First-principles data

When a (110)-oriented surface of cubic AcPd2Pb (Fm-3m, cubic) is calculated with r2SCAN+rVV10, the surface energy σ is 0.69 J/m². When Br|Si3|H with 24×10¹² electrons per cm² is calculated with LDA (rigid bands), the Stark shift of Eg is 33 meV, the Vg is 1.43 V and the t_CET is 1.44 nm. We ran a learned potential, which relaxed it where DFT didn't on trigonal ZnVAsO6 (P312, trigonal) and found that its equilibrium volume predicted by a machine-learned interatomic potential is 9.95 Å3/atom, its formation energy from geometry optimization with a machine learning interatomic potential alone is -1.814 eV per atom and its MLIP E_hull (MLIP-relaxed structure) is 102 meV per atom. When monoclinic YCuSe2 (P2/m, monoclinic) is calculated with r2SCAN meta-GGA, the average volume per atom is 23.1 Å3/atom. When L12 TaIr3 is calculated with r2SCAN meta-GGA, the average volume per atom is 14.8 Å3/atom. When it is measured, the volume is 14.67 Å³/atom (diffraction). When a (110)-oriented surface of tetragonal CaW2Al4 (I4/mmm, tetragonal) is calculated with r2SCAN meta-GGA, the surface energy σ is 1.67 J/m². We ran HSE06+D3 on orthorhombic aluminum monoxycarbide (Pmc2_1, orthorhombic) and found that its calculated band gap Eg is 3.72 eV. We ran GGA-PBE on tetragonal BaAu (I4_1/amd, tetragonal) and found that its volumetric mass density is 8.06 g/cc, its atomization energy per atom is 3.19 eV per atom and its Fermi-level density of states is 0.82 per eV per atom. When a (112)-oriented surface of tetragonal TiPdPt2 (P4/nmm, tetragonal) is calculated with r2SCAN meta-GGA, the surface energy σ is 1.84 J/m². When triclinic CdAlI4 (P-1, triclinic) is calculated with HSE06+D3, the calculated minimum direct band gap is 3.40 eV, the volumetric mass density is 4.85 g/cc and the energy above the lowest-energy combination of other phases is 17 meV per atom. When tetragonal SrNiGa3 (I4mm, tetragonal) is calculated with r2SCAN meta-GGA, the ΔHf is -0.46 eV per atom. We ran r2SCAN+rVV10 on monoclinic Y2CuO2Br3 (P2_1/m, monoclinic) and found that its average volume per atom is 21.6 Å3/atom. We ran r2SCAN+rVV10 on monoclinic TaOI2 (C2/m, monoclinic) and found that its net magnetic moment μ is 0.00 Bohr magnetons per atom. When cubic AcPo (Fm-3m, cubic) is calculated with GGA-PBE, the net magnetic moment μ is 0.00 Bohr magnetons per atom. When tetragonal Na2Lu6Pd5Ag2 (I4/mmm, tetragonal) is calculated with r2SCAN+rVV10, the net magnetic moment μ is 0.00 Bohr magnetons per atom. We ran r2SCAN+rVV10 on a (110)-oriented surface of orthorhombic BaGa2SiTe6 (I222, orthorhombic) and found that its surface energy σ is 0.23 J/m².